Simulation summary

ordered PtGe₀.₅Si₀.₅ (Pmn2₁), (100) slab, thickness t = 5.4 Å by DFT-LDA → electronic DOS in a window of about ±0.2 eV centered on the Fermi energy 0.429 states/eV per atom
In1 N5 Sc2 Y2 (I4/mmm), C-on-N substitution (next to 1 In, 4 Sc and 1 Y), 10% C-doped by GGA-PBE (remark: doubtful: the moment doesn't fit the electron count, so bands are partly filled on this k-mesh) → computed energy gap between occupied and unoccupied states 0.000 eV
wurtzite SiGe (P63mc), (11-20) surface, 3.9 Å film, hydrogen-capped by HSE06@PBE → CBM depth below vacuum 2.17 eV
Pb6 S3 Se2 Te1 (C2/m), (100) slab, thickness t = 19.2 Å by HSE06@PBE → CBM depth below vacuum 3.97 eV
HfCuGe (I4/mmm), (001) surface, 20.0 Å film by GGA-PBEsol → computed bandgap energy 0.00 eV
Ag1 In1 Te2 (R-3m), (11-20) slab, thickness t = 6.3 Å by GGA-PBEsol → electronic DOS in a window of about ±0.2 eV centered on the Fermi energy 0.553 states/eV per atom
wurtzite CdTe (P6₃mc) by HSE06@PBE → computed direct gap Eg,dir 1.289 eV [measured: CdTe (wurtzite, P63mc): band gap 1.53 eV (nanostructure, micro-photoluminescence)]
Ru2CuAl (Pmn21) by GGA-PBEsol → volume per atom 13.1 A^3/atom
Al1 O8 Sc1 Ta2 (Imm2), P-on-O substitution (site 1 of 4), 1 of 24 replaced by GGA-PBE → a 6.786 angstrom, cell length b 6.654 angstrom, lattice parameter c 6.234 angstrom, average distance from the dopant site to its 3 nearest neighbors 2.409 angstrom, relative change in mean atomic volume 3.034 %
ordered Sc₀.₈In₀.₂N (C2/m), neutral Sc vacancy (site 2 of 2), 30-atom supercell by AM05 → computed width of the largest electronic gap close to EF 1.046 eV, computed energy gap between occupied and unoccupied states 0.000 eV
Bi2Sb4Te9 (P1), As substituting for Te (site 3 of 9), 1 in 18 by r2SCAN+D3(BJ) → a 4.281 angstrom, cell length b 10.62 angstrom, lattice parameter c 11.34 angstrom, average distance from the dopant site to its 6 nearest neighbors 3.011 angstrom, relative change in mean atomic volume -2.108 %
ordered Mo₀.₅W₀.₅Se₂ (C2/m) by PBE+D3(BJ) → average spacing between neighboring layers 6.378 angstrom
NiAs-type NiBi (P6₃/mmc), (10-10) slab, thickness t = 7.2 Å by DFT-LDA → work function 4.41 eV
tetragonal scheelite BiVO4 (I41/a), (001) surface, 11.8 Å film by GGA-PBE → surface energy γ 0.27 J m⁻²
In1 Mo3 Te3 (P6₃/m), (0001) slab, thickness t = 11.4 Å by PET-OMAD-S (machine-learned potential) → surface energy γ 0.87 J m⁻²
ReO3-type WO₃, N-on-O substitution, 1 of 24 replaced by GGA-PBEsol (remark: doubtful) → energy of substitution 4.75 eV
ordered Mg₀.₄Cd₀.₂Hg₀.₄S (I-4m2) by DFT-LDA (remark: without LO-TO splitting) → highest optical phonon frequency at Γ 360 cm^-1
ordered GeS₀.₅Se₀.₅ (P2₁/m) by GW (G0W0 from PBE) → computed bandgap energy 1.49 eV [measured: GeS0.5Se0.5 (alloy, Pnma): band gap 1.38 eV (polarised absorption and photoreflectance)]
C1 Ge2 Si1 (P3m1), (11-20) slab, thickness t = 7.0 Å by DFT-LDA (remark: doubtful: it includes the strain energy of another functional's geometry) → surface energy γ 0.70 J m⁻²
Nb1 S1 Se1 (P6₃mc), nanosheet, 4-layer by MS2 → electronic DOS in a window of about ±0.2 eV centered on the Fermi energy 0.878 states/eV per atom
Ag1 Ti2 (I4/mmm), (110) slab, thickness t = 16.1 Å by PET-OMAD-S (machine-learned potential) → surface energy γ 1.86 J m⁻²
C1 N2 Ta3 (R32) by rVV10 → formation energy per atom -0.87 eV/atom
Mo1 S1 Te1 (P-3m1), nanosheet, 3-layer by optB86b-vdW (remark: doubtful) → CBM depth below vacuum 3.70 eV
Cu3 In1 O2 (R-3m), (0001) slab, thickness t = 13.0 Å by GGA-PBEsol → IP 4.30 eV